Hf₂CO [R3m, #160]; r2SCAN; N(E) within ~0.2 eV of E_F 0.306 states/eV per atom; directionally averaged bare plasma frequency 3.038 eV; in-plane Drude plasma frequency 2.897 eV; ħω_p,c 3.302 eV; ρ × λ (directional average) 24.43 10⁻¹⁶ Ω m²; (ρλ)_ab 28.39 10⁻¹⁶ Ω m²
AlBAs₂ [R3m, #160], ε_biax = +1.6% in the (0001) plane; PBEsol on HSE06 bands+SOC; orientation-averaged electron mobility at 300 K 1378 cm²/Vs; electron mobility (strain-plane average, 300 K) 1693 cm²/Vs; mobility of electrons along the normal to the strained plane at T = 300 K 747.0 cm²/Vs; μ_p at 300 K (isotropic average) 541.9 cm²/Vs; hole mobility at 300 K averaged over directions in the strained plane 715.1 cm²/Vs; p-type carrier mobility at 300 K, perpendicular to the plane of applied strain 195.5 cm²/Vs
zinc-blende SiGe; PBEsol; lattice parameter a 5.540 Å; ρ 3.934 g/cm³; nearest-neighbor distance averaged over all atoms 2.399 Å; average distance from Ge to its 4 nearest neighbors 2.399 Å
GaInN₂ [R3m, #160]; HSE06; calculated bandgap energy 1.27 eV [lab value: In0.5Ga0.5N (alloy, wurtzite, P63mc): band gap = 1.75 eV (film, 295 K, optical absorption)]
RbO₂ (rubidium superoxide) [I4/mmm, #139]; MACE-MPA-0 (machine-learned potential); bulk modulus B 20 GPa
Pb [Fm-3m], at 2 GPa; AM05; calculated bandgap energy 0.00 eV [lab value: Pb (Fm-3m) at ambient pressure: band gap = 0 eV (a metal, no gap)]
face-centered cubic silver; MS2; mean magnitude of the group velocity on the Fermi surface 14.21 10⁵ m/s
zinc-blende ZnSe [F-43m], -1% biaxial strain in the (001) plane; PBEsol; polycrystalline P-wave velocity 4.435 km s⁻¹; isotropic aggregate V_S 2.300 km s⁻¹; elastic-constant Debye temperature T_D 273.0 K [lab value: unstrained ZnSe (F-43m): longitudinal speed of sound = 4.58 km/s, transverse speed of sound = 2.46 km/s; unstrained ZnSe (cubic, F-43m): Debye temperature = 270 K (single crystal)]
cubic zinc sulphide; LDA; calculated direct gap E_g,dir 2.125 eV [lab value: band gap = 3.68 eV (zinc blende, direct, bulk)]
gamma titanium aluminide, +3% biaxial strain parallel to (001), zero out-of-plane strain; revPBE; N(E) within ~0.2 eV of E_F 0.967 states/eV per atom; mean magnitude of the group velocity on the Fermi surface 3.533 10⁵ m/s; ΔE vs. the undeformed cell 22.02 meV/atom; average of the two in-plane principal stresses (tension taken as positive) 6.485 GPa
c-boron phosphide, under uniaxial strain of -2% in the [111] direction; GFN1-xTB (tight binding); volume per atom 11.8 A^3/atom [lab value: unstrained BP (F-43m): volume = 11.68 Å³/atom (diffraction)]
Al₂Ni [P-3m1, #164]; PBEsol; E_f -0.31 eV per atom
A7 antimony, P = 0.5 GPa; PBEsol (remark: doubtful); N(E) within ~0.2 eV of E_F 0.094 states/eV per atom
AlBNP [P3m1, #156], ε_biax = +2.4% in the (0001) plane; PW91; volume per atom 12.3 A^3/atom
fcc iridium [Fm-3m, #225], +5.4% [001]/[110] shear strain; r2SCAN; ρ(300 K) 5.3 μΩ·cm [lab value: unstrained Ir (Fm-3m): resistivity = 5.3 μΩ cm (293 K)]
Ru₃Ta₂Ti [P4/mmm, #123]; MACE-MPA-0 (machine-learned potential); wavenumber of the lowest-lying optical phonon at the Brillouin zone centre (negative if imaginary) 47.88 cm⁻¹